Computed values

With PBEsol0, we obtain for a neutral O vacancy (site 1 of 4) in ZrHf3O8 [Pmmm] (24-atom cell) a calculated widest gap near the Fermi level of 2.976 eV and a calculated gap between filled and empty levels of 2.185 eV.

Calculations on ordered Si$_{0.5}$Ge$_{0.375}$Sn$_{0.125}$ [P1] with r2SCAN yield a calculated widest gap near the Fermi level of 0.443 eV and a calculated gap between filled and empty levels of 0.443 eV.

Calculations on Bi$_\text{Zn}$ in BeZnO$_2$ [I-42d] (1 in every 8 substituted) with AM05 yield a calculated widest gap near the Fermi level of 1.742 eV and a calculated gap between filled and empty levels of 0.000 eV.

Calculations on a freestanding sheet of MoS$_2$ (in-plane strain ε$_{xx}$ = ε$_{yy}$ = +1.5%) with PW91 yield a calculated widest gap near the Fermi level of 1.608 eV and a calculated gap between filled and empty levels of 1.608 eV.

Calculations on Cr$_2$MnO$_4$ [I4$_1$/amd] with HSE06 yield a calculated widest gap near the Fermi level of 3.700 eV, a calculated gap between filled and empty levels of 3.700 eV and a largest spin moment on one atom of 4.455 μB. Experimentally, Cr2MnO4 (Fd-3m) has a band gap of 2.5 eV (single crystal, 10 K, optical conductivity onset from reflectivity).

Calculations on Br$_\text{S}$ (site 1 of 4) in MoSSe [Cm] (12.5% Br doping) with LDA yield a calculated widest gap near the Fermi level of 0.341 eV and a calculated gap between filled and empty levels of 0.000 eV. In the lab, MoSSe (P3m1) shows a band gap of 1.96 eV (film, 1 layer, 13 K, scanning tunnelling spectroscopy).

Calculations on Cl substituting for Se (site 5 of 5) in a sheet of Ga6Se5S (1 in 15) with PBE+D3(BJ) yield a calculated widest gap near the Fermi level of 1.762 eV and a calculated gap between filled and empty levels of 0.000 eV.

With HSE06, we obtain for Sc$_\text{In}^{×}$ (site 2 of 2) in ordered Sc$_{0.5}$In$_{0.5}$N [P2/m] (cell size N$_{atoms}$ = 24) a calculated widest gap near the Fermi level of 2.420 eV and a calculated gap between filled and empty levels of 2.420 eV.

With PBE, we obtain for Bi$_\text{Te}^{×}$ (next to 2 Bi and 1 Sb) in a sheet of BiSbTe$_3$ (cell size N$_{atoms}$ = 20) (remark: doubtful: the moment doesn't fit the electron count, so bands are partly filled on this k-mesh) a calculated widest gap near the Fermi level of 0.627 eV and a calculated gap between filled and empty levels of 0.000 eV.

Calculations on Mn substituting for Cu in LaYAuCuO4 [P-6m2] (1 in 6) with HSE03 yield a calculated widest gap near the Fermi level of 0.863 eV, a calculated gap between filled and empty levels of 0.831 eV, a net spin moment of the cell of 4 μB and a largest spin moment on one atom of 3.335 μB.

With PBE, we obtain for Bi substituting for Te (3-fold site) in a sheet of Sb2Te3 (1 in 21) a calculated widest gap near the Fermi level of 0.623 eV and a calculated gap between filled and empty levels of 0.000 eV.

With r²SCAN+D3(BJ), we obtain for V$_\text{S}^{×}$ (site 8 of 8) in ordered Cd$_{0.125}$Zn$_{0.875}$S [P3m1] (cell size N$_{atoms}$ = 48) a calculated widest gap near the Fermi level of 1.668 eV and a calculated gap between filled and empty levels of 1.668 eV.